DFT results

DFT (PBE) run on orthorhombic FeSn2 (Fmmm, #69), uniaxial strain ∥ [001]: -1% finished: net magnetic moment μ = 0.00 Bohr magnetons per atom
WC run on tetragonal BaMnSb2 (I4/mmm, #139), at 3 GPa finished: net magnetic moment μ = 0.00 Bohr magnetons per atom
DFT (r2SCAN) run on monoclinic Fe2Co2Pd3Ni (P2/m, #10), biaxial ε∥ = +1.6%, (001) plane finished: net magnetic moment μ = 1.51 Bohr magnetons per atom
DFT (PBE) run on cubic Sr3Co4Al4 (I-43m, #217) finished: net magnetic moment μ = 0.08 Bohr magnetons per atom
mBJ run on Mn2ZrTiO6 (R3), +3.6% biaxial strain in the (0001) plane (remark: not the ground state) finished: net magnetic moment μ = 1.00 Bohr magnetons per atom
PBE+D3(BJ) run on MoReS3Se (P3m1) finished: net magnetic moment μ = 0.08 Bohr magnetons per atom
LAK run on orthorhombic VNCl (Cmmm, #65), at 6 GPa finished: net magnetic moment μ = 0.24 Bohr magnetons per atom
DFT (PBEsol) run on orthorhombic La3Ru4Fe4B6 (Fmm2, #42) finished: net magnetic moment μ = 0.16 Bohr magnetons per atom
DFT (PBEsol) run on tetragonal Ca2FeVO6 (P4/mmm, #123) finished: net magnetic moment μ = 0.26 Bohr magnetons per atom
hybrid DFT (HSE06) run on monoclinic LiCrO2 (C2/m, #12) finished: net magnetic moment μ = 0.00 Bohr magnetons per atom
DFT (PBE) run on cubic Mn3SnC (Pm-3m, #221) finished: net magnetic moment μ = 0.63 Bohr magnetons per atom [measured: saturation moment per atom = 0.42 μB (perovskite, ferromagnetic, per Mn atom)]
DFT (r2SCAN) run on cubic IrCoAgAl (F-43m, #216), in the unit cell of IrCoNiAl finished: net magnetic moment μ = 0.37 Bohr magnetons per atom
DFT (r2SCAN) run on hexagonal MoCoGe (P-62m, #189) finished: net magnetic moment μ = 0.57 Bohr magnetons per atom
DFT (PBE) run on tetragonal V2AgO4 (I4_1/amd, #141), spins antiparallel between neighbouring (001) planes finished: net magnetic moment μ = 0.00 Bohr magnetons per atom
DFT-LDA run on tetragonal PtNi2 (I4/mmm, #139) finished: net magnetic moment μ = 0.54 Bohr magnetons per atom
revPBE run on hexagonal ScNbFe4 (P-6m2, #187), at 2.5 GPa finished: net magnetic moment μ = 0.96 Bohr magnetons per atom [measured: Sc0.5Nb0.5Fe2 (alloy, P63/mmc) at ambient pressure: saturation moment per atom = 0.1433 μB (4 K, magnetometry)]
DFT (r2SCAN) run on rutile CrO2 finished: net magnetic moment μ = 0.67 Bohr magnetons per atom [measured: saturation moment per atom = 0.667 μB (rutile)]
DFT (PBEsol) run on hexagonal Fe6PtNi (P-6m2, #187) finished: net magnetic moment μ = 0.77 Bohr magnetons per atom
DFT (PBE) run on RuCo7 (Amm2) finished: net magnetic moment μ = 1.38 Bohr magnetons per atom
DFT (PBE) run on cubic CoPt (Pm-3m, #221) finished: net magnetic moment μ = 1.16 Bohr magnetons per atom [measured: CoPt (CuAu type, P4/mmm): saturation moment per atom = 1 μB (0 K, ordered state)]
PBE+U run on tetragonal Cu2MnF4 (P4_122, #91) finished: net magnetic moment μ = 0.00 Bohr magnetons per atom
DFT (PBE) run on orthorhombic CrNbS4 (Cmmm, #65) finished: net magnetic moment μ = 0.43 Bohr magnetons per atom
PW91+U run on tetragonal Sr2MnTeO6 (I4/m, #87) (remark: not the ground state) finished: net magnetic moment μ = 0.50 Bohr magnetons per atom
DFT (PBE) run on rhombohedral Mn2HfSnO6 (R3, #146) finished: net magnetic moment μ = 0.00 Bohr magnetons per atom
DFT (PBEsol) run on CoBr2, freestanding sheet finished: net magnetic moment μ = 1.00 Bohr magnetons per atom
DFT (r2SCAN) run on Heusler VMn2Al (remark: doubtful) finished: net magnetic moment μ = 0.50 Bohr magnetons per atom [measured: saturation moment per atom = 0.455 μB (L2_1)]
DFT (r2SCAN) run on tetragonal Ba2FeNbO6 (P4/mmm, #123) finished: net magnetic moment μ = 0.47 Bohr magnetons per atom
PBE+U run on orthorhombic EuCo8P5 (Pmmn, #59) finished: net magnetic moment μ = 0.51 Bohr magnetons per atom
DFT (PBE) run on monoclinic Ba2LaRuO6 (C2/m, #12), at 5 GPa finished: net magnetic moment μ = 0.30 Bohr magnetons per atom
DFT (r2SCAN) run on cubic MnLi (Pm-3m, #221) finished: net magnetic moment μ = 0.00 Bohr magnetons per atom
PBE+U run on triclinic RbCuMnF6 (P-1, #2) finished: net magnetic moment μ = 0.00 Bohr magnetons per atom
WC run on bcc Fe (Im-3m, #229), biaxial ε∥ = +3%, (001) plane finished: net magnetic moment μ = 2.20 Bohr magnetons per atom [measured: unstrained Fe (Im-3m): saturation moment per atom = 2.22 μB (ground state)]